DFT results

Compound  Symmetry  Case  Functional  Volume [Å³ per atom]  measured
LuSe3  Cmcm  -  r²SCAN+D3(BJ)  22.2  -
Li2HgBr4  Aem2  -  r²SCAN+SOC  29.2  -
Nb4AlC2  R-3m  -  PET-MAD-S 1.6 (machine-learned potential)  14.4  -
Fe4Sb4Se3S  P1  at 10 GPa  PET-OMAD-S (machine-learned potential)  16.0  -
UAs  P63/mmc  started as wurtzite  HSE06  32.4  UAs (Fm-3m): volume = 23.96 Å³/atom (diffraction)
Ru2Al3  I4/mmm  at 5 GPa  CHGNet 0.3.0 (machine-learned potential)  13.5  -
C2N2O6S2  C2/c  at 1.5 GPa  r²SCAN+D3(BJ)-ATM  11.9  -
InMoN2  R-3m  -  PBEsol  12.7  -
NpSn3  P4/mmm  -  PBEsol  23.8  NpSn3 (Pm-3m): volume = 24.77 Å³/atom (diffraction)
ST12 Si  -  -  Tersoff (force field)  19.1  Si (Fd-3m): volume = 20.02 Å³/atom (298 K, diffraction)
Ag2HgSiS3Te  Cm  -  r2SCAN  24.3  -
CsKUBr6  F-43m  -  LDA+U  33.3  -
LaYSbAs  R3m  -  HSE06  29.5  -
Lu2InSi2  Immm  -  PBEsol  19.9  -
Pd4In3Sn3  Pm  -  PBEsol  20.1  -
Co2NiIn3  P4/mmm  -  PBEsol  14.7  -
CoAu3Sn4  P-3m1  -  r2SCAN  21.0  -
MoSi  P213  -  MACE-MPA-0 (machine-learned potential)  14.6  -
Cs2MoI3Br3  P-3m1  -2% biaxial strain in the (0001) plane  PBEsol  35.7  -
SrCu4Ge3  P4/mmm  -  HSE06  17.4  -
LuAu2  P6/mmm  +2.4% uniaxial strain along [0001]  r²SCAN+D4  20.6  -
Hf2Ir2Co2InGa  P-4m2  P-4m2 order with 100% unlike pairs  PET-OMat-S (machine-learned potential)  15.7  -
AuGaClBr3  P1  -  PBEsol  33.9  -
Ca6SO2Br6  P-31m  -  HSE06+D3(BJ)  23.8  -
Co2Pd3Fe  Pmm2  -1.5% uniaxial strain along [001]  MACE-MPA-0 (machine-learned potential)  13.6  -
Y2CoFeCSi2  Cm  -  r2SCAN  15.2  -
Hf6RhPb2  P-62m  +1% uniaxial strain along [0001]  r2SCAN  21.6  -
Na2Al2As3  P21/c  -  r2SCAN  22.7  volume = 22.70 Å³/atom (diffraction)
InGa3P2Sb2  Cmm2  +3% uniaxial strain along [100]  PBEsol  25.7  -
AlAsS2  P2/c  at 3 GPa  PBEsol  18.4  -
TiMoAl6  Cmme  at 8 GPa  r2SCAN  14.4  -
PdCo2Sn4  C2/m  +0.8% biaxial strain in the (100) plane  r2SCAN  18.7  -